When Hg3Zn4Te7 (space group R3m) (R3m order with 29% unlike pairs) is calculated with Stillinger-Weber (force field), the atomic volume is 30.5 Å^3/atom.

We ran DFT-PBEsol on MnFe4Al3 (space group P4/mmm) (+2% uniaxial strain along [001]) and found that its atomic volume is 11.3 Å^3/atom.

When MnTe (space group P63/mmc) is calculated with MACE-MPA-0 (machine-learned potential), the atomic volume is 23.9 Å^3/atom. Measurements on MnTe (Fm-3m) find a volume of 26.73 Å³/atom (diffraction).

When orthorhombic MgSc3N (space group Cmmm) is calculated with DFT-PBEsol, the atomic volume is 18.2 Å^3/atom.

When monoclinic Mg2Cd3ZnS6 (space group P2/m) (ε_[001] = -1%, uniaxial) is calculated with PET-OMat-S (machine-learned potential), the atomic volume is 19.8 Å^3/atom.

We ran DFT-r2SCAN on monoclinic ordered Ba0.25Sr0.75AuSi (space group C2/m) and found that its atomic volume is 25.3 Å^3/atom.

When monoclinic ZnV2Se4 (space group C2/m) (+0.5% (001) biaxial strain) is calculated with DFT-PBEsol, the atomic volume is 17.9 Å^3/atom.

When body-centered cubic Ar (P = 2 GPa) is calculated with PET-OMAD-S+D3(BJ) (machine-learned potential), the atomic volume is 28.1 Å^3/atom.